Simulation summary

Formula & Space group & System & Method & Remark & Result & expt. \\
\hline
SrMg2Zn2 & I4/mmm & (100) surface, 8.8 Å film & r²SCAN+rVV10 & - & work function 3.38 eV & - \\
CuSnSbSe3 & P21/m & - & HSE06 & - & calculated band gap E$_{g}$ 0.69 eV & - \\
tetragonal H4 K2 Mg1 & #139 & - & optB88-vdW & - & E$_{form}$ -0.47 eV/atom & - \\
anti-ThCr2Si2-type La$_{2}$BiO$_{2}$ & - & Nb on the La site (Nb$_\text{La}$), 10% Nb doping & HSE06 & - & density of states within about 0.4 eV of the Fermi energy 0.236 states/eV per atom & - \\
CrRu3 & Pmmn & (001) surface, 13.8 Å film & MACE-MPA-0 (machine-learned potential) & - & surface energy γ 2.63 J m-2 & - \\
monoclinic Al2 As3 Ga3 P2 & #8 & neutral As vacancy (V$_\text{As}$) (next to 3 Al and 1 Ga), periodic cell with 30 atoms & LDA & doubtful & total spin moment m$_{s}$ of the cell 0.000 μ_B; maximum spin magnetic moment on a single atom 0.000 μ_B & - \\
trigonal Ba1 Ca2 O9 Sc1 Ti2 & #164 & - & rMS-RPBEl & - & atomic volume 12.9 Å^3/atom & - \\
triclinic Fe1 In1 Ti2 & #2 & - & HSE06 & - & calculated band gap E$_{g}$ 0.00 eV & - \\
CaTl2O4 & Cmcm & - & LDA & - & calculated ε(lowest unoccupied) − ε(highest occupied) 0.066 eV & - \\
orthorhombic Ga1 Ir2 Mn3 Pt10 & #25 & dopants on nearby sites & LDA & doubtful: it includes the strain energy of another functional's geometry & defect–defect interaction energy (negative if attractive) -0.015 eV & - \\
monoclinic Cl1 Cs1 F2 & #12 & (010) slab, 12.1 Å thin film & PBEsol & - & surface energy γ 0.14 J m-2 & - \\
SrCuPtGe2 & I-4m2 & (100) surface, 6.4 Å film & r²SCAN+SOC & doubtful & density of states within about 0.2 eV of the Fermi energy 0.493 states/eV per atom & - \\
orthorhombic Au2 Cu1 Pb1 Te4 & #42 & - & HSE06 & - & calculated band gap E$_{g}$ 0.00 eV & - \\
Ag4CuIn & P4/mmm & (110) surface, 6.3 Å film & optPBE-vdW & - & work function 4.47 eV & - \\
tetragonal Ba10 Bi4 O3 & #139 & In on the Bi site (In$_\text{Bi}$) (9-fold site), 1-in-8 replacement & HSE06 & - & energy of substitution 1.30 eV & - \\
orthorhombic Al5 Hf1 Rh6 & #65 & (010) slab, 18.9 Å thin film & PBEsol & - & density of states within about 0.2 eV of the Fermi energy 0.437 states/eV per atom & - \\
A15 V$_{3}$Au & - & Mo on the Au site (Mo$_\text{Au}$), 1-in-8 replacement & PBEsol & - & density of states within about 0.4 eV of the Fermi energy 1.276 states/eV per atom & - \\
rhombohedral Ag6 Pd7 & #166 & (10$\bar{1}$1) slab, 4.4 Å thin film & PBEsol & - & density of states within about 0.2 eV of the Fermi energy 0.923 states/eV per atom & - \\
orthorhombic Nb1 O2 & #62 & - & SevenNet-l3i5 (machine-learned potential) & - & atomic volume 13.2 Å^3/atom & Nb1 O2 (I41/a): volume 11.69 Å³/atom (diffraction) \\
rock-salt TiN & - & - & PBEsol+DMFT & - & largest screened d-shell local moment in the paramagnetic phase 0.087 μ_B; instantaneous d-shell moment (maximum over sites) 1.426 μ_B & - \\
orthorhombic As2 Mg4 N1 & #69 & - & r²SCAN+D4 & - & density of states within about 0.4 eV of the Fermi energy 0.473 states/eV per atom & - \\
orthorhombic In2 Se1 & #63 & (001) slab, 15.0 Å thin film & LDA & doubtful: it includes the strain energy of another functional's geometry & surface energy γ 0.31 J m-2 & - \\
Ti2Nb5Mo & I4/mmm & (100) surface, 6.8 Å film & r2SCAN & - & work function 4.65 eV & - \\
LaPdGa & P-6m2 & Pt substituting for Pd, 5.56% Pt & r²SCAN+SOC & - & density of states within about 0.4 eV of the Fermi energy 0.718 states/eV per atom & - \\
SrNiSi2 & R3m & neutral H interstitial, 32-atom cell, from the pure elements & r2SCAN & - & formation enthalpy -0.30 eV & - \\
monoclinic Sc8 Se1 Te11 & #5 & - & r2SCAN & - & E$_{form}$ -1.49 eV/atom & - \\
BaMgF4 & Cmc21 & Cl substituting for F (site 3 of 4), 6.25% Cl & r2SCAN & - & calculated largest energy gap near the Fermi level 6.926 eV; calculated ε(lowest unoccupied) − ε(highest occupied) 6.926 eV & undoped BaMgF4 (Cmc21): optical gap 9.5 eV (absorption onset from transmission and excitation spectra) \\
CdZn3Se2Te2 & R3m & - & PET-OMat-S (machine-learned potential) & - & atomic volume 28.1 Å^3/atom & - \\
monoclinic Ni5 Pt2 & #12 & (100) slab, 4.0 Å thin film & HSE06 & doubtful: it includes the strain energy of another functional's geometry & surface energy γ 1.81 J m-2 & - \\
hexagonal As2 O6 Sr1 & #193 & (10$\bar{1}$1) slab, 7.9 Å thin film & MACE-MPA-0 (machine-learned potential) & - & surface energy γ 0.72 J m-2 & - \\
Rh7Ga & Fm-3m & Sn substituting for Ga, 1 in 4 & SOGGA11 & - & density of states within about 0.4 eV of the Fermi energy 1.114 states/eV per atom & - \\
rhombohedral In1 S1 Sc2 & #160 & (11$\bar{2}$0) slab, 3.5 Å thin film & r2SCAN & - & work function 3.35 eV & - \\